Crystal & Symmetry & Case & measured & Method & Result \\
\hline
monoclinic NaTiSe$_4$ & P2$_1$/c, no. 14 & - & - & HSE06 & calculated minimum vertical band gap 1.697 eV \\
B1 aluminium nitride & - & -0.75% [001] uniaxial strain & AlN (F-43m): smallest direct gap 5.93 eV (film, spectroscopic ellipsometry) & HSE06 & calculated minimum vertical band gap 7.388 eV; harmonic average of the effective mass of holes over crystal directions 0.593 mₑ; E(ε) − E(0) 0.584 meV/atom; uniaxial stress (+ tensile, − compressive) -2.933 GPa \\
monoclinic Sr$_2$CaBr$_6$ & C2/m, no. 12 & -1.5% [001] uniaxial strain & - & r2SCAN0 & calculated minimum vertical band gap 6.495 eV \\
C14H18Br2N2Pd & P-1 & at 4 GPa & - & r2SCAN+D3(BJ) & calculated minimum vertical band gap 2.688 eV \\
hexagonal MgPbSSe & P$\bar{6}$m2, no. 187 & -0.8% (0001) biaxial strain & - & SCAN & calculated minimum vertical band gap 1.482 eV \\
triclinic C$_8$H$_7$BrO$_2$Ru & P$\bar{1}$, no. 2 & pressurized to 2 GPa & - & GW (G0W0 from r2SCAN) & calculated minimum vertical band gap 4.730 eV \\
trigonal HfZrTiSe$_6$ & P312, no. 149 & +1.5% (0001) biaxial strain & - & r2SCAN+D3(BJ) & calculated minimum vertical band gap 0.788 eV \\
orthorhombic Na$_3$BrI$_2$ & Imm2, no. 44 & lattice fixed to that of Ag$_3$BrI$_2$ & - & HSE06 & calculated minimum vertical band gap 5.173 eV; harmonic average of the effective mass of holes over crystal directions 1.429 mₑ \\